O2Si (#15) (-2.25% biaxial strain in the (001) plane, other dimensions held) was studied in PBE, where its mean distance to the nearest neighbour equals 1.630 Å, its shortest distance from O to its first shell of neighbours equals 1.624 Å and its longest distance from O to its first shell of neighbours equals 1.638 Å.
NiPdSi2 (#4) (-0.75% uniaxial strain along [001]) was studied in TPSS, where its density of states within about 0.2 eV of the Fermi level equals 0.304 states/eV per atom.
Within PET-OMat-S (machine-learned potential), CsCl-type RuSi (#221) is found to have a bulk modulus of 249 GPa.
Ge3N8Si3 (#159) (+3% biaxial strain in the (0001) plane, other dimensions held) was studied in PBEsol (remark: doubtful), where its hole mass (harmonic mean over directions) equals 1.320 m_e.
C2CrMo (#194) was studied in PET-OMat-S (machine-learned potential) (remark: without LO-TO splitting), where its top optical phonon equals 747 cm⁻¹.
Within PBEsol, monoclinic AgO is found to have a calculated band gap of 0.0 eV. Experimentally, it has a band gap of 1.1 eV (upper end of a quoted experimental range).
Within Tersoff (force field), SiGe3 (P-4m2) (+3.6% biaxial strain in the (001) plane) (remark: without LO-TO splitting) is found to have a top optical phonon of 416 cm⁻¹.
Within PBE+U, Sr2Mn3F10 (C2/m) is found to have an energy of formation of -3.4 eV per atom.
SnGe3Se3Te (Pm) was studied in rev-vdW-DF2, where its hole mass (harmonic mean over directions) equals 0.347 m_e.
Within PBE+D3(BJ), GaNbS2Se2 (P3m1) (on the lattice of ScNbS2Se2) is found to have a mean distance to the nearest neighbour of 2.512 Å and a mean distance from the Ga site to its 6 nearest neighbours of 2.550 Å.
wurtzite GaN (+2% biaxial strain in the (0001) plane, other dimensions held) was studied in PBE, where its hole mass (harmonic mean over directions) equals 0.315 m_e, its energy relative to the unstrained cell equals 12.17 meV/atom and its mean in-plane stress, positive in tension equals 7.935 GPa. As measured, unstrained GaN (hexagonal, P63mc) has a hole mass of 0.8 m_e (300 K).
Within PBE, MnNV (#109) (remark: doubtful) is found to have a volume of 10 Å³ per atom.